Sr2Si5N8 (space group Pmn21) by r2SCAN+rVV10 => E_f -1.46 eV/atom
cubic Laves phase LuAl₂ by rev-vdW-DF2 => a 7.705 angstrom [observed: a = 7.742 Å (powder XRD)]
NiSO₄·H₂O (space group C2/c) by RPBE => Ni spin magnetic moment ms 1.62 μB
Cs₃Cu₂I₅ (space group Pnma) by r2SCAN0 => E_f -1.31 eV/atom